First-principles data

[WC] Sn4NbS8Se2 (space group No. 156): DOS within ~0.4 eV of E_F = 0.195 states/eV per atom
[GFN1-xTB (tight binding)] HfSi6C7 (space group No. 160): electron effective mass = 3.56 mₑ
[GGA-PBEsol] ordered PbZr0.5Ti0.5O3 (space group No. 87), +1% (110) biaxial strain (remark: doubtful): electron effective mass = 0.83 mₑ
[GGA-PBEsol] ordered Al0.5Ga0.5P (space group No. 25): E_f = -0.5 eV per atom
[HSE06@PBE] monoclinic WZnSr2O6: calculated band-gap energy = 5.0 eV
[PBE+D3(BJ)] PtZrS4 (space group No. 10): calculated band-gap energy = 0.5 eV
[r²SCAN] Ga4CoTh (space group No. 63): DOS within ~0.4 eV of E_F = 0.384 states/eV per atom
[GGA-PBE] MoGeO4 (space group Cmmm) (remark: doubtful: it includes the strain energy of another functional's geometry): E_f = -1.6 eV per atom
[GGA-PBEsol] NiNbSi (space group No. 216): E_f = -0.4 eV per atom
[RPBE] ordered Zr0.5Ti0.5Si (space group No. 65) (remark: doubtful: it includes the strain energy of another functional's geometry): E_f = -0.5 eV per atom
[GGA-PBE] MnRu2Nb (space group No. 225): DOS within ~0.2 eV of E_F = 0.743 states/eV per atom, mean magnitude of the group velocity on the Fermi surface = 3.407 10⁵ m/s, spin polarization near E_F = 67.48 %, largest atomic spin magnetic moment = 3.470 μ_B, Drude plasma energy ħω_p averaged over directions = 4.424 eV, directionally averaged resistivity–mean free path product = 10.76 10⁻¹⁶ Ω m²
[SCAN] Cd4CuAs3 (space group No. 187), under an applied pressure of 2 GPa: volume per atom = 21 Å3/atom
[WC] CuAu-ordered InCuSe2 (remark: without LO-TO splitting): ω_max(Γ) = 208 1/cm [experiment: InCuSe2 (I-42d): highest zone-centre phonon 212 cm⁻¹ (unpolarised far-infrared reflectivity)]
[GGA-PBEsol] InGaN2 (space group I-42d) (remark: doubtful: it includes the strain energy of another functional's geometry): relative total energy (R-3m phase taken as zero) = -291.4 meV/atom
[GGA-PBEsol] TiCaO3 (space group No. 160): calculated band-gap energy = 2.4 eV [experiment: TiCaO3 (Pnma): band gap 3.51 eV (powder, 295 K, UV-vis)]
[HSE] rutile HfO2 (space group P42/mnm): calculated band-gap energy = 5.7 eV [experiment: HfO2 (phase not stated): band gap 6.0 eV]
[LAK] Al2GaSc3N6 (space group No. 38) (remark: doubtful: it includes the strain energy of another functional's geometry): E_f = -1.5 eV per atom
[PET-OMat-S (machine-learned potential)] PtNi5 (space group Pmmm), -3% uniaxial strain along [001]: strain energy per atom = 8.276 meV/atom, σ (uniaxial, tension positive) = -8.077 GPa
[DFT-LDA] SiO2 (space group P1), +0.5% biaxial strain in the (001) plane: calculated E_g^dir = 6.695 eV [experiment: unstrained SiO2 (P42/mnm): optical gap 8.75 eV (single crystal, 290 K, optical absorption threshold)]
[HSE06@PBE] cubic RbCdF3 (space group Pm-3m): calculated band-gap energy = 5.1 eV
[GGA-PBEsol] TaCr3CN3 (space group No. 156), under uniaxial strain of -0.8% in the [0001] direction: volume per atom = 9 Å3/atom
[GGA-PBEsol] ordered In0.5Al0.5N (space group No. 122), +2.4% (001) biaxial strain (remark: doubtful): average high-frequency dielectric constant = 6.324, polarization-averaged long-wavelength refractive index = 2.515
[DFT-LDA] ScIn2AlO6 (space group Cm), -1% biaxial strain in the (010) plane: maximum distance from Sc to its first-shell neighbors = 2.172 Å, lattice strain perpendicular to the (010) planes = 0.737 %
[r²SCAN] PtAs2 (space group Pa-3): calculated band-gap energy = 0.3 eV [experiment: band gap 0.8 eV (thermal gap)]